Crystal  Space group  System  expt.  Functional  V/N [Å3/atom]
Zr2AgAuZn2  Amm2  -  -  HSE06  17.8
ZrNiSi  P-62m  -  -  optB86b-vdW  14.9
CsTlO2  R-3m  under biaxial strain of -2.25% in the (0001) plane  -  r2SCAN  17.7
Zn3S2Se  I-4m2  under biaxial strain of -1% in the (100) plane  -  Stillinger-Weber (force field)  20.7
K2LiInBr2Cl4  P1  -  -  PBEsol  32.2
BaSnS3  R-3c  -  -  PBEsol  24.8
TiNiCuAl  F-43m  -0.5% biaxial strain in the (001) plane  -  PBEsol  12.7
MnCo3  R-3m  -  -  HSE06  12.9
HgZn8  I4/mmm  -  -  GAM  16.9
body-centered cubic Au  -  -  Au (Fm-3m): volume 16.88 Å³/atom (293 K, diffraction)  rMS-RPBEl  17.2
K4H2ClBr  P2/m  at 8 GPa  -  LDA  19.7
zinc-blende CdS  F-43m  -1% biaxial strain in the (110) plane  unstrained CdS (F-43m): volume 24.81 Å³/atom (diffraction)  PET-OMat-S (machine-learned potential)  25.9
Na3TaSe4  I-42m  -  -  MS-PBEl  33.3
HfPtNiGa  F-43m  -  -  HSE06  15.3
LiYS2  P-3m1  -  -  PBEsol  20.0
KB2NbO6  R-3  -  -  SevenNet-l3i5 (machine-learned potential)  13.3
Ag4RhCu  I422  -  -  PBEsol  16.1
NaLiH4O2BrI  Pm  at 4 GPa  -  CHGNet 0.3.0 (machine-learned potential)  13.7
3C-AlN  -  -0.75% [111] uniaxial strain  unstrained AlN (P63mc): volume 10.43 Å³/atom (diffraction)  SOGGA  10.4
Sr2ZrTiO6  C2/m  under biaxial strain of -1.6% in the (001) plane  -  MACE-MPA-0+D3(BJ) (machine-learned potential)  12.8
Ti4SiC2As  P-6m2  -  -  PBEsol  12.8
RhCu2Ga  P4/mmm  -  -  MACE-MPA-0 (machine-learned potential)  13.2
BaCaZnIn  F-43m  -  -  PBEsol  30.2
CuSbS  Pnma  -  -  HSE06  22.9
chalcopyrite MgSnSb2  -  -  -  PBEsol  34.4
CdSiP2  I-42d  -  -  TPSS  21.5
SrCa3Cu2  P4mm  -  -  PET-MAD-S 1.6 (machine-learned potential)  29.9
Sc2O  P-3m1  -  -  PBEsol  15.2
Ga3AlN3As  Pm  under biaxial strain of +2.4% in the (001) plane  -  PBEsol  13.9
RbCdBiI6  P312  at 1.5 GPa  -  PBEsol  41.0
YLuNi2Sb2  P-4m2  (1,1) superlattice  -  PET-OMat-S (machine-learned potential)  20.9
BaCaF2  R-3m  -0.8% [11-20] uniaxial strain  -  HSE06  26.5